Compound & Symmetry & observed & Method & Calculated smallest direct gap [eV] \\
\hline
GeSi$_{2}$ & I4$_{1}$/amd & - & r2SCAN meta-GGA & 0.656 \\
Pb2ScNbO6 & R-3 & Pb2ScNbO6 (alloy, Pm-3m): band gap = 3.2 eV (optical absorption edge) & TPSSh & 3.572 \\